Computed values

Q: What does rVV10 give for a (110)-oriented surface of B1 AlAs (d$_{slab}$ = 13.0 Å)?
A: The calculated energy gap is 0.0 eV.
In the lab, bulk AlAs (zincblende, F-43m) shows a band gap of 2.15 eV (300 K, indirect).

Task: estimate the r2SCAN+rVV10 result for BP in P6$_3$/mmc (remark: doubtful: the gap is so narrow that the bands may be crossed or inverted).
Answer: calculated energy gap 0.1 eV
In the lab, BP (zinc blende, F-43m) shows a band gap of 2.0 eV.

Q: What does HSE06+D3(BJ) give for a 2D sheet of As$_2$Se$_3$ in R$\bar{3}$m (layer count 3)?
A: The calculated energy gap is 0.7 eV.
As measured, bulk As2Se3 (amorphous) has an optical gap of 1.75 eV (approximate).

Q: What does rev-vdW-DF2 give for a (11$\bar{2}$0)-oriented surface of AlCuTi in P3m1 (d$_{slab}$ = 4.2 Å)?
A: The calculated energy gap is 0.0 eV.

Task: estimate the DFT-PBEsol result for a (010)-oriented surface of AlTi in C2/m (d$_{slab}$ = 13.2 Å).
Answer: calculated energy gap 0.0 eV
Experiment gives bulk AlTi (P4/mmm) a band gap of 0 eV (metallic, no gap).

Task: estimate the hybrid DFT (HSE06) result for Pb$_2$MgCa$_2$Sr in Pmn2$_1$ (remark: doubtful: the step to a band edge, which was taken from another method's bands, may not hold here).
Answer: calculated energy gap 0.0 eV

Q: What does HSE06@PBE give for a 2D sheet of BiSbTe$_3$ in P2$_1$/m (layer count 2)?
A: The calculated energy gap is 0.7 eV.

Q: What does HSE06@PBE give for SiHfO$_4$ in P4/nbm?
A: The calculated energy gap is 6.1 eV.
In experiments on SiHfO4 (amorphous), the band gap is 6.0 eV.